Simulation summary

Within DFT-r2SCAN, chalcopyrite AgInS2 (I-42d) is found to have a bulk modulus of 59 GPa. Experiment gives AgInS2 (I-42d) a bulk modulus of 54.1 GPa (chalcopyrite).
Cr4MnAl (P4/mmm) was studied in DFT-r2SCAN, where its absorption of a small sphere in water (400 to 700 nm) equals 9.7 μm²/μm³ and its absorption of a small sphere in water (700 to 1350 nm) equals 3.8 μm²/μm³.
BiCLa3 (Cmmm) was studied in r²SCAN+rVV10, where its states at Fermi level with spin-orbit coupling equals 0.67 per eV per atom.
Within r²SCAN + spin-orbit coupling, GaO4Ta (C2/m) is found to have a r2SCAN gap with the coupling of 4.26 eV. Measurements on GaO4Ta (P2/c) find a band gap of 4.61 eV (powder, diffuse reflectance).
Within DFT-r2SCAN, Ga2IrLa2 (C2/m) is found to have an energy of formation of -0.8 eV per atom.
C10H8ClN (Pca21) was studied in r²SCAN+rVV10, where its hole mass (along c) equals 3.0 m_e, its hole mass (along b) equals 11 m_e and its hole mass (along a) equals 46 m_e.
Within DFT-r2SCAN, FeNi3 (Cmmm) is found to have a volume of 11 Å³ per atom. In the lab, FeNi3 (Pm-3m) shows a volume of 11.14 Å³/atom (diffraction).
Within DFT-r2SCAN, Ba2Sc3Sn4 (P2_1/c) is found to have a states at the Fermi level per eV per atom of its element (Ba 5d) of 0.15, a states at the Fermi level per eV per atom of its element (Sc 3d) of 0.38, a states at the Fermi level per eV per atom of its element (Sn 5s) of 0.007 and a states at the Fermi level per eV per atom of its element (Sn 5p) of 0.10.
Within DFT-HSE06, Cl2IRh (C2/m) is found to have a calculated least direct gap of 2.32 eV, a calculated band gap with spin-orbit coupling of 2.09 eV and a calculated least direct gap with spin-orbit coupling of 2.28 eV.
Within DFT-r2SCAN, Ag2Au6Pd3 (C2/m) is found to have an elastic constant (C44) of 57.9 GPa, an elastic constant (C55) of 34.2 GPa, an elastic constant (C66) of 50.6 GPa, an elastic constant (C15) of -15.1 GPa, an elastic constant (C25) of -2.1 GPa and an elastic constant (C35) of 15.0 GPa.
SrCaCdBi2 (Cmc21) was studied in r²SCAN+rVV10, where its nearest neighbours (Cd–Bi) equals 2.93 Å, its nearest neighbours (Ca–Bi) equals 3.22 Å and its nearest neighbours (Sr–Bi) equals 3.32 Å.
Within DFT-r2SCAN, RhSn4Sr2Zn3 (P-4m2) is found to have a states at Fermi level with spin-orbit coupling of 0.45 per eV per atom.
Within DFT-r2SCAN, LaZn2GaGe (Imm2) is found to have a nearest neighbours (Zn–Ge) of 2.45 Å, a nearest neighbours (Zn–Ga) of 2.50 Å, a nearest neighbours (Zn–Zn) of 2.51 Å and a nearest neighbours (La–Ge) of 3.25 Å.
Ag2EuTe2 (P-3m1) was studied in r²SCAN+rVV10, where its nearest neighbours (Ag–Te) equals 2.86 Å and its nearest neighbours (Eu–Te) equals 3.24 Å.
Al2In4La3 (C2/m) was studied in DFT-r2SCAN, where its nearest neighbours (In–Al) equals 2.76 Å and its nearest neighbours (La–In) equals 3.31 Å.
FeLiNd2O6 (R-3) was studied in r²SCAN+U, where its hole mass (in the ab plane) equals 4.0 m_e and its hole mass (along c) equals 0.89 m_e.
Within DFT-r2SCAN, In2Sn2Sr (I4/mmm) is found to have a quadrupole coupling size (In) of 147 MHz, a highest NQR line (In) of 24.5 MHz, a field gradient Vzz (Sn) of -14.4 ×10²¹ V/m² and a field gradient's asymmetry (Sn) of 0.00.
Within DFT-r2SCAN, La2O2Te (P6_3/mmc) is found to have a calculated least direct gap with spin-orbit coupling of 1.17 eV.
AgBaBr3 (C2/m) was studied in r²SCAN+rVV10 shifted to the HSE06 gap, where its refractive index at long wavelengths equals 1.89, its electronic permittivity equals 3.57, its refractive index at 589 nm equals 1.93, its birefringence at long wavelengths equals 0.042, its birefringence at 589 nm equals 0.048 and its Abbe number equals 28.
Ga10Os3Tm2 (P4/mbm) was studied in DFT-r2SCAN, where its reflectance (450 nm) equals 46 %, its reflectance (550 nm) equals 46 %, its reflectance (633 nm) equals 45 % and its reflectance (650 nm) equals 45 %.
Cu4Sc5Zr (P4/mmm) was studied in DFT-r2SCAN, where its net moment equals 0.0 μB per atom.
Within DFT-r2SCAN, CuPSiZr (P4/nmm) is found to have an electrons per atom (filled shells, P 3p) of 4.0 and a band centre from the Fermi level (filled shells, P 3p) of -4.49 eV.
Au2BaS3SeSi (P1) was studied in r²SCAN+rVV10, where its gap slope with pressure equals -140 meV/GPa, its calculated gap slope with log volume equals 4.92 eV, its calculated least direct gap slope with log volume equals 5.62 eV and its hydrostatic bulk modulus equals 35.0 GPa.
Within r²SCAN+U, KO8V4 (C2/m) is found to have an electron density of states mass of 2.1 m_e, an effective density of conduction states at 300 K of 7.5e+19 per cm³, a distance to the next conduction band of its spin of 0.14 eV, a distance to the conduction bottom of the other spin of 0.94 eV, a hole mass of 5.8 m_e and a hole density of states mass of 4.7 m_e.